Simulation summary

We ran r²SCAN+U on Fe4Cu3NdO12 (space group Im-3) (gap: HSE06, wavelength: 589, thickness: 30) (remark: 4f levels left out) and found that its computed Kane energy of the transition across the least direct gap is 0.21 eV.
When ZnRh4Si2 (space group P4/mmm) is calculated with DFT-r2SCAN, the density is 9.37 g/cm³, the energy above competing phases is 9 meV/atom, the cohesive energy is 5.41 eV/atom and the states at Fermi level is 0.31 per eV per atom.
When chalcopyrite CdGeP2 (space group I-42d) is calculated with strained cells' levels (r²SCAN, without spin-orbit coupling), the holes' deformation potential is 1.1 eV.
When ZrOS (zirconium oxysulfide) (space group P213) is calculated with Slack's formula on r²SCAN's elastic constants, the lattice thermal conductivity at 300 K by Slack's formula is 6.02 W/(m K).
When Hg3Dy2 (space group P21/m) is calculated with anisotropic Eliashberg theory in r²SCAN, the superconducting temperature by anisotropic Eliashberg theory in r2SCAN is 0.3 K.
When La3SbO (space group Pm-3m) is calculated with r²SCAN+rVV10, the bulk modulus is 82 GPa.
When Al7ScN8 (space group Cm) is calculated with r²SCAN+rVV10, the volume is 10.8 Å³ per atom.
We ran DFT-r2SCAN on TiSb12O20 (space group I23) and found that its volume is 15.1 Å³ per atom.
When CaSbO3 (space group R3) is calculated with DFT-r2SCAN, the density is 5.00 g/cm³, the energy above competing phases is 136 meV/atom and the cohesive energy is 4.84 eV/atom.
When a Sn2Cu2Pr(1 0 4) slab (space group I4/mmm) is calculated with r²SCAN+rVV10, the surface energy is 1.03 J/m².
We ran DFT-r2SCAN on the (112) surface of Fe2CoAl (space group P4/nmm) and found that its work function is 4.75 eV.
When CdMg3S4 (space group P-43m) is calculated with r²SCAN, of the electrons alone, at long wavelengths, the birefringence is 0.000 and the refractive index is 2.034.
When Be3N2 (beryllium nitride) (space group P63/mmc) is calculated with DFT-r2SCAN, the field gradient Vzz at N is 2.54 10²¹ V/m², the asymmetry η of the gradient at N is 0.00 and the quadrupole coupling of ¹⁴N is 1.255 MHz.
When InSCl (space group Pmmn) is calculated with r²SCAN+rVV10, quasi-harmonic to first order, the mean linear thermal expansion at 300 K by r2SCAN is 17.5 10⁻⁶/K, the mean linear thermal expansion from 300 to 1000 K by r2SCAN is 18.1 10⁻⁶/K, the mean Grüneisen parameter at 300 K by r2SCAN is 0.77 and the thermal pressure coefficient at 300 K by r2SCAN is 1.24 MPa/K.
When Ni2SmAs2 (space group P4/nmm) is calculated with linear response in PBEsol, the electron-phonon coupling λ is 0.38.
When BaSi2 (Pnma) is measured, the formation enthalpy is -140 kJ/mol (powder, Knudsen effusion vapour pressures). When EuGe2-type barium disilicide is calculated with DFT-r2SCAN, the formation energy is -0.40 eV per atom.
We ran vdW-DF-cx on TaHfSe (space group P4/nmm) and found that its computed band gap is 0.00 eV.
We ran DFT-r2SCAN on SnHgAg2TeSe3 (space group Cm) and found that its shear modulus is 13 GPa and its Young's modulus is 35 GPa.
We ran r²SCAN+U on TlRbTe (space group Pnma) and found that its volume is 40.8 Å³ per atom.
When the (100) surface of Ga2AlN3 (space group Imm2) is calculated with r²SCAN+rVV10, the surface energy is 2.42 J/m².
We ran DFT-HSE06 on Ba2CaP2 (space group Cmc21) and found that its computed least direct gap is 1.63 eV, its density is 3.71 g/cm³ and its energy above competing phases is -2 meV/atom.
We ran DFT-PBEsol on CaW2B6 (space group Immm) and found that its formation energy is -0.39 eV per atom.
We ran r²SCAN+rVV10 on Ga5AgTe8 (space group P-42m) and found that its volume is 30.7 Å³ per atom.
When ZnMgS2 (space group I-42d) is calculated with G0W0@r²SCAN, with spin-orbit coupling where it matters, averaged at 300 K, over all directions, the mean hole mass by G0W0 is 1.201 mₑ.
We ran r²SCAN+U, with HSE06's ε∞ on MnCa4O5 (space group I4/m) and found that its static dielectric constant is 37.5.
We ran DFT-r2SCAN on ZnCu3 (space group P-6m2) and found that its density is 8.89 g/cm³, its energy above competing phases is 51 meV/atom, its cohesive energy is 3.31 eV/atom and its states at Fermi level is 0.31 per eV per atom.
When TaLi7O6 (space group R3) is calculated with DFT-HSE06, the static dielectric constant is 12.7.
We ran HSEsol on AlCdCuTe3 (space group Cm) and found that its formation energy is -0.49 eV per atom.
When Hg2CdO6S (space group P-1) is calculated with BSE on r²SCAN, the linear dichroism of the O K edge is 2.69 Mb and the depth of the O K edge's first peak under the conduction band by the Bethe-Salpeter equation is -3.5 eV.
We ran r²SCAN+U on W3Bi17O33 (space group P1) and found that its formation energy is -1.53 eV per atom.
We ran Boltzmann equation in r²SCAN+U on ZnCo2O4 (zinc cobaltite) (space group Fd-3m) (temperature: 300) and found that its mean lattice thermal conductivity in r2SCAN+U at 300 K is 61.5 W/(m K), its lattice thermal conductivity in its worst direction at 300 K by the Boltzmann equation in r2SCAN+U is 61.52 W/(m K), its ratio of the best direction's lattice thermal conductivity to the worst's at 300 K by the Boltzmann equation in r2SCAN+U is 1.00, its mean width of the phonons, as a share of their frequency, at 300 K by the Boltzmann equation in r2SCAN+U is 0.31 % and its share of the lattice thermal conductivity that is tunnelling between modes at 300 K by the Boltzmann equation in r2SCAN+U is 1.14 %.
We ran DFT-r2SCAN on Co2BaGe2 (space group I4/mmm) and found that its volume is 20.2 Å³ per atom.